At the HSE06@PBE level, YAH (YAlO3) (-0.8% [1-100] uniaxial strain) shows a calculated E_g of 5.43 eV. At the PBE0 level, Al2SeS (R3m) shows a calculated E_g of 2.62 eV. According to DFT (r2SCAN), TaVO5 (Cmcm) (at a pressure of 4 GPa) has a calculated E_g of 1.63 eV. At the HSE06@PBE level, Cd4SeTe3 (P3m1) shows a calculated E_g of 1.02 eV. According to HSE06@PBE, Ba4GaTaO8 (C2/m) (+1.2% uniaxial strain along [100]) has a calculated E_g of 4.96 eV. At the HSE06@PBE level, NaCsGeBr6 (F-43m) shows a calculated E_g of 1.21 eV. At the HSE06@PBE level, SrSnO3 (Imma) (-1.5% biaxial strain in the (001) plane) shows a calculated E_g of 3.61 eV. Measurements on unstrained SrSnO3 (orthorhombic, Pnma) find an optical gap of 3.88 eV (powder, UV-Vis reflectance). At the PW91 level, Ta3Si5 (P4/mmm) (at a pressure of 15 GPa) shows a calculated E_g of 0.00 eV. According to DFT (PBEsol), zinc-blende SiGe has a calculated E_g of 0.47 eV. Measurements on Si0.5Ge0.5 (alloy, amorphous) find an optical gap of 1.45 eV (film, hydrogenated a-Si,Ge:H, about 50 at.% Ge, glow discharge, Tauc plot). At the rSCAN level, In2Ga3N5 (C2) (-3% [010] uniaxial strain) shows a calculated E_g of 1.08 eV. Experiment gives In2Ga3N5 (alloy, P63mc) a band gap of 2.05 eV (film, optical transmission). At the hybrid DFT (HSE06) level, Ca2SeTe (P-6m2) (on the lattice of Mn2SeTe) shows a calculated E_g of 1.21 eV. At the DFT (r2SCAN) level, In3GaP3As (Amm2) shows a calculated E_g of 0.83 eV.